Simulation summary

Within PBE, a (111) slab of awaruite (FeNi3) (8.2 Å film) is found to have an electronic density of states near the Fermi level (within about 0.2 eV) of 0.857 states/eV per atom, a near-EF spin polarization of -68.54 % and a largest local spin magnetic moment μ_spin of 2.958 Bohr magnetons. In the lab, Au (Fm-3m) shows a mean surface energy of 1.41 J/m² (at melting point, in vacuum, zero creep). Within PBEsol, the (111) surface of Au (Im-3m) (7.5 Å film) is found to have a surface energy per unit area of 1.28 J/m^2. As substituting for S in zinc-blende ZnS (F-43m) (1 in 16) was studied in PBEsol (remark: doubtful), where its substitution energy E_sub equals 2.63 eV. Measurements on TaS2 (P63/mmc) find a work function of 5.6 eV. Within LDA, a sheet of 2H-TaS2 (P63/mmc) (3 layers) is found to have a WF of 6.20 eV. Ti3HfO8 (#21) was studied in MACE-MPA-0 (machine-learned potential), where its cell volume per atom equals 12.4 Å³/atom. A sheet of CdI2-type FeBr2 (P-3m1) (5 layers) was studied in PBE, where its electronic density of states near the Fermi level (within about 0.2 eV) equals 0.865 states/eV per atom, its near-EF spin polarization equals -100 % and its largest local spin magnetic moment μ_spin equals 3.384 Bohr magnetons. the SiGeO4(010) surface (#65) (9.3 Å film) was studied in rigid-ion Morse (force field), where its surface energy per unit area equals 1.95 J/m^2. Experimentally, TiC (Fm-3m) has a mean surface energy of 1.19 J/m² (polycrystal). the B1 titanium carbide(001) surface (6.4 Å film) was studied in PBE, where its surface energy per unit area equals 1.74 J/m^2. A (100)-oriented film of silica (SiO2) (about 8 Å thick) was studied in HSEsol, where its theoretical band gap Eg equals 6.44 eV. NaSbTe2 (#12) was studied in r2SCAN, where its cell volume per atom equals 31.7 Å³/atom. the WSiC2(11-20) surface (#160) (6.2 Å film) was studied in PBEsol, where its surface energy per unit area equals 2.21 J/m^2. the ZnCdO2(11-20) surface (#156) (8.4 Å film) was studied in HSE03, where its theoretical band gap Eg equals 1.93 eV. Si6GeC3Sn2 (#8) was studied in rev-vdW-DF2, where its E_form equals 0.40 eV atom⁻¹. Within PBE+D3(BJ), Ga2TeSe (#160) is found to have a cell volume per atom of 27.2 Å³/atom. A neutral Fe-site vacancy in Fe4HfY (#216) (24-atom cell) was studied in PBEsol, where its electronic density of states near the Fermi level (within about 0.4 eV) equals 0.992 states/eV per atom, its near-EF spin polarization equals -14.23 %, its cell spin magnetic moment equals 21.31 Bohr magnetons and its largest local spin magnetic moment μ_spin equals 1.761 Bohr magnetons. Neutral Cu on the Au site in Al4CuAu (#97) (24-atom cell) was studied in PBEsol, where its average displacement of first-nearest-neighbor atoms away from the defect site equals -0.075 angstrom and its max. displacement of host atoms equals 0.079 angstrom.